Simulation summary

1. cubic ZrNbMoPd (space group F-43m, cubic): optB88-vdW atomic volume 17.6 Å^3/atom
2. In4NAs3 (space group R3m): r2SCAN+D4 atomic volume 24.8 Å^3/atom
3. monoclinic Ga4Br3Cl (space group Cm, monoclinic): rVV10 atomic volume 29.2 Å^3/atom
4. orthorhombic NbCuNi6 (space group Cmmm, orthorhombic), at 8 gigapascals: r2SCAN+SOC atomic volume 11.0 Å^3/atom
5. monoclinic Sr3CoO6 (space group C2/m, monoclinic): PBEsol atomic volume 13.6 Å^3/atom
6. rock-salt TiN (space group Fm-3m), +0.5% biaxial strain in the (001) plane: optPBE-vdW atomic volume 9.7 Å^3/atom [observed: unstrained TiN (Fm-3m): volume 9.49 Å³/atom (diffraction)]
7. Li2AuBr (space group Fm-3m): vdW-DF3-opt2 atomic volume 19.3 Å^3/atom
8. orthorhombic MnIr2 (space group Cmmm, orthorhombic), +3.6% uniaxial deformation along [010]: LDA (remark: doubtful) atomic volume 13.1 Å^3/atom
9. orthorhombic Zn2Al (space group Cmmm, orthorhombic): vdW-DF-C09 atomic volume 14.8 Å^3/atom
10. tetragonal MgTaCu2 (space group P4/mmm, tetragonal): MACE-MPA-0 (machine-learned potential) atomic volume 15.1 Å^3/atom
11. tetragonal EuPtAgGe2 (space group I-4m2, tetragonal): r2SCAN (remark: not the ground state) atomic volume 19.9 Å^3/atom
12. trigonal Pb2SnS2Te (space group P-3m1, trigonal), +1.2% uniaxial deformation along [0001]: PET-OMAD-S (machine-learned potential) atomic volume 27.4 Å^3/atom
13. rhombohedral KRhS2 (space group R-3m, rhombohedral): r2SCAN atomic volume 19.9 Å^3/atom
14. rhombohedral V4W (space group R-3m, rhombohedral): r2SCAN atomic volume 13.8 Å^3/atom
15. cooperite (platinum monosulfide): optB88-vdW atomic volume 19.1 Å^3/atom [observed: volume 18.36 Å³/atom (diffraction)]
16. orthorhombic YScAg2S4 (space group Cmm2, orthorhombic): r2SCAN+rVV10 atomic volume 20.3 Å^3/atom
17. orthorhombic tungsten trisulphide (space group Imma, orthorhombic): HISS atomic volume 18.8 Å^3/atom
18. monoclinic SrSe2 (space group C2/c, monoclinic): PET-OMat-S (machine-learned potential) atomic volume 30.1 Å^3/atom
19. rhombohedral PbCaS2 (space group R-3m, rhombohedral): r2SCAN-L atomic volume 24.9 Å^3/atom
20. orthorhombic hafnium(IV) selenide (space group Pnma, orthorhombic): r2SCAN atomic volume 21.0 Å^3/atom
21. orthorhombic ScInZr2C4 (space group Cmmm, orthorhombic): MACE-MPA-0 (machine-learned potential) atomic volume 13.3 Å^3/atom
22. cubic Ba4Zr3PbO12 (space group Im-3m, cubic): WC atomic volume 14.8 Å^3/atom
23. orthorhombic Ca2GaGe (space group Amm2, orthorhombic): PET-MAD-S 1.6 (machine-learned potential) atomic volume 25.4 Å^3/atom
24. orthorhombic BaSrCdAs2 (space group Cmc21, orthorhombic), under biaxial strain of -3% in the (001) plane: PET-OMat-S (machine-learned potential) atomic volume 30.5 Å^3/atom